Calculated properties

Calculations on Mo4SSe7 (space group Cm) (at 3 GPa) with r²SCAN+rVV10 yield a calculated energy band gap of 0.76 eV.

Calculations on InGa3Se3S (space group P3m1) (-2.4% biaxial strain in the (0001) plane) with HSE06@PBE yield a calculated smallest direct gap of 1.995 eV.

Calculations on Nb2VMn8Al (space group P3m1) with PBE yield a lattice parameter a of 4.737 Å and a c of 7.777 Å.

With SCAN, we obtain for HfZr2SiO8 (space group C2/m) a calculated smallest direct gap of 2.984 eV.

Calculations on NbCr2Si6 (space group C222) with BLYP (remark: doubtful: it includes the strain energy of another functional's geometry) yield a formation energy of 0.04 eV/atom.

Calculations on hcp cobalt ((0001) in-plane biaxial strain of -0.8%) with PET-OMat-S (machine-learned potential) yield a lowest zone-center optical phonon frequency (negative if imaginary) of 156.8 cm⁻¹.

Calculations on VCo2NiSi2 (space group Pmn21) (pressure: 2 GPa) with PBE yield a longest V bond length in the first coordination shell of 2.852 Å and a volume strain ε_V of -0.969 %.

Calculations on Hf3TiN4 (space group Pm-3m) with AM05 yield a formation energy of -1.85 eV/atom.

With r2SCAN, we obtain for WMo2GeSi5 (space group Cm) a volume of 13.7 Å^3/atom.

Calculations on TaV2CN2 (space group Amm2) ((001) in-plane biaxial strain of -1.6%) with r2SCAN yield a density of electronic states g(E) within roughly 0.2 eV on either side of the Fermi level of 0.569 states/eV per atom, an elastic strain energy of 12.36 meV/atom and a mean in-plane stress (negative in compression) of -13.06 GPa.

Calculations on Ga2AlAs3 (space group Cm) with PBE+SOC yield an average electron effective mass of 0.06 m0.

Calculations on CoCu3 (space group R-3m) with PBEsol yield a density of electronic states g(E) within roughly 0.2 eV on either side of the Fermi level of 0.657 states/eV per atom, a ⟨v_F⟩ of 4.345 10⁵ m/s, an electron spin polarization in an energy window around E_F of -49.61 %, a largest local magnetic moment (spin contribution) of 1.495 μB, a free-carrier plasma energy averaged over all directions of 6.644 eV and an in-plane Drude plasma frequency of 6.794 eV.

Calculations on Al7P3As4 (space group C2) (+2% biaxial strain in the (001) plane) with PBE+D3(BJ) yield a calculated energy band gap of 1.33 eV.

With r²SCAN+rVV10, we obtain for GaSc3O6 (space group R3) ((0001) in-plane biaxial strain of -2%) a hole effective mass (harmonic mean over directions) of 2.345 m0.

With PBEsol, we obtain for orthorhombic zinc silicon nitride (space group Pna21) (-0.75% uniaxial strain parallel to [100]) an average electron effective mass of 0.33 m0.

Calculations on Cu3HgC (space group Pm-3m) with r2SCAN yield a density of electronic states g(E) within roughly 0.2 eV on either side of the Fermi level of 0.283 states/eV per atom.

Calculations on Heusler AuAgZn2 ((001) in-plane biaxial strain of +2.4%) with SevenNet-l3i5 (machine-learned potential) yield a volume of 16.2 Å^3/atom. In experiments on unstrained AuAgZn2 (Fm-3m), the volume is 15.60 Å³/atom (diffraction).

With SevenNet-l3i5+D3(BJ) (machine-learned potential), we obtain for scandium(III) telluride (space group R-3m) a second-order elastic constant C44 of 19.04 GPa, a ν_VRH of 0.249, a polycrystalline longitudinal sound velocity of 3.032 km s⁻¹, a shear sound speed (polycrystalline) of 1.752 km s⁻¹ and a Debye temperature Θ_D from the average sound velocity of 190.4 K.

Calculations on Al4SbAs3 (space group P-43m) with PW91 yield a bulk modulus of 62 GPa.

Calculations on VNiSi (space group F-43m) with r2SCAN (remark: doubtful: it includes the strain energy of another functional's geometry) yield a formation energy of -0.37 eV/atom.

With SCAN, we obtain for AuCu7In4 (space group P-3m1) a density of electronic states g(E) within roughly 0.4 eV on either side of the Fermi level of 0.217 states/eV per atom.

With r2SCAN, we obtain for MnI2O7 (space group Cmcm) a largest local magnetic moment (spin contribution) of 2.870 μB.

With PET-MAD-S 1.6 (machine-learned potential), we obtain for CdHgS2 (space group R3m) (+0.5% uniaxial strain parallel to [11-20]) a lowest zone-center optical phonon frequency (negative if imaginary) of 26.08 cm⁻¹.

Calculations on CuGaOSe (space group R3m) with PBEsol yield a lattice parameter a of 3.538 Å, a c of 17.83 Å, a theoretical density of 5.885 g/cc, a mean NN distance of 2.126 Å, a d_min(Cu–first shell) of 2.065 Å and a longest Cu bond length in the first coordination shell of 2.294 Å.

With PBE, we obtain for LaYGa2O6 (space group P-3m1) a bulk modulus of 146 GPa.

Calculations on Al4TeSe2S (space group P3m1) with PET-MAD-S 1.6+D3(BJ) (machine-learned potential) yield a volume of 25.7 Å^3/atom.

With EAM (force field), we obtain for TiWAl6 (space group C2/m) (remark: doubtful: it relaxed to a cell whose proportions differ from the given one's by over 8%) a bulk modulus of 81 GPa.

Calculations on Ru2GeSi (space group P21/m) with PET-OMat-S (machine-learned potential) yield a bulk modulus of 193 GPa.

With PET-MAD-S 1.6 (machine-learned potential), we obtain for WTi3Si4 (space group Pmm2) an isotropic shear modulus μ (Hill approximation) of 57.16 GPa and a Hill Young's modulus E_H of 151.4 GPa.

With PBEsol, we obtain for zinc-blende GaAs (space group F-43m) (-3% biaxial strain in the (001) plane) a lowest zone-center optical phonon frequency (negative if imaginary) of 273.7 cm⁻¹.

With PBE0, we obtain for α-germanium nitride ((0001) in-plane biaxial strain of +3%) a calculated energy band gap of 3.85 eV.

Calculations on Li2CuBi (space group Fm-3m) (pressure: 4 GPa) with PBEsol yield a lowest zone-center optical phonon frequency (negative if imaginary) of 69.24 cm⁻¹.